Simulation summary

r2SCAN gives RbSr(CO3)F [P-6m2] a total magnetic moment per atom of 0.00 μB per atom. HSE06 predicts that CaMgB2O5 [P21/c] has a total magnetic moment per atom of 0.00 μB per atom. HSE06 predicts that MgGe2O5 [Cmcm] has a total magnetic moment per atom of 0.00 μB per atom. r2SCAN+rVV10 predicts that HoCu2Ge2 [I4/mmm] (remark: 4f moments left out) has a total magnetic moment per atom of 0.00 μB per atom. r2SCAN predicts that Zr6ON2 [Pnnm] has a total magnetic moment per atom of 0.00 μB per atom. r2SCAN predicts that Ca3CoIrO6 [R-3c] has a total magnetic moment per atom of 0.00 μB per atom. r2SCAN+U predicts that HgNiF6 [R-3] has a total magnetic moment per atom of 0.00 μB per atom. r2SCAN gives HfRhSn [P-62c] a total magnetic moment per atom of 0.00 μB per atom. r2SCAN gives HfCu4Ag [F-43m] a total magnetic moment per atom of 0.00 μB per atom. r2SCAN+rVV10 predicts that Ba2Ta2O7 [Cmcm] has a total magnetic moment per atom of 0.00 μB per atom. r2SCAN gives ordered MgSe0.5S0.5 [R-3m] a total magnetic moment per atom of 0.00 μB per atom. r2SCAN predicts that YPt2Sn [P63/mmc] has a total magnetic moment per atom of 0.00 μB per atom. r2SCAN+rVV10 predicts that simmonsite (Na2LiAlF6) has a total magnetic moment per atom of 0.00 μB per atom. r2SCAN predicts that TiGeO4 [I4_1md] has a total magnetic moment per atom of 0.00 μB per atom. r2SCAN+rVV10 predicts that La4Co [I4_1/amd] has a total magnetic moment per atom of 0.00 μB per atom. r2SCAN+U gives FePO4 (ferric phosphate) [Imma] a total magnetic moment per atom of 0.00 μB per atom. r2SCAN+rVV10 gives ScNi4In [F-43m] a total magnetic moment per atom of 0.00 μB per atom. r2SCAN gives CoPd2Te2 [Ibam] (remark: the magnetic order is undecided) a total magnetic moment per atom of 0.00 μB per atom. HSE06 predicts that tetragonal sodium tantalate [P4/mbm] has a total magnetic moment per atom of 0.00 μB per atom. r2SCAN predicts that Sr5Bi3O12 [P-1] has a total magnetic moment per atom of 0.00 μB per atom. r2SCAN gives AgCdCr4Se8 [F-43m] a total magnetic moment per atom of 0.80 μB per atom. r2SCAN predicts that NbAs2 [C2/m] has a total magnetic moment per atom of 0.00 μB per atom. r2SCAN gives Sm2(CN2)3 [C2/m] (remark: 4f moments left out) a total magnetic moment per atom of 0.00 μB per atom. r2SCAN+rVV10 gives AgTaS2 [P6_3mc] a total magnetic moment per atom of 0.00 μB per atom. r2SCAN+rVV10 predicts that Cs2Ag2HfS4 [C222] has a total magnetic moment per atom of 0.00 μB per atom. r2SCAN+rVV10 gives Bi3AsTe6 [Pm] a total magnetic moment per atom of 0.00 μB per atom. r2SCAN predicts that Mg3UN4 [I4/mmm] has a total magnetic moment per atom of 0.00 μB per atom. r2SCAN+rVV10 gives DyInO3 [Pnma] (remark: 4f moments left out) a total magnetic moment per atom of 0.00 μB per atom. When Fe2NiAl (F-43m) is measured, the saturation moment per atom is 1.115 μB (inverse Heusler, Hg2CuTi type, SQUID magnetometry). r2SCAN gives Fe2NiAl [F-43m] a total magnetic moment per atom of 1.27 μB per atom. PBEsol gives Y3AuAl3 [C2/m] a total magnetic moment per atom of 0.00 μB per atom. Measurements on Fe0.625Ni0.375 (alloy) find a saturation moment per atom of 1.914 μB (2 K, mean moment, mainly fcc). r2SCAN gives Fe5Ni3 [P4/mmm] a total magnetic moment per atom of 2.01 μB per atom. r2SCAN predicts that Ni3Sn-type La3Al [P63/mmc] has a total magnetic moment per atom of 0.00 μB per atom.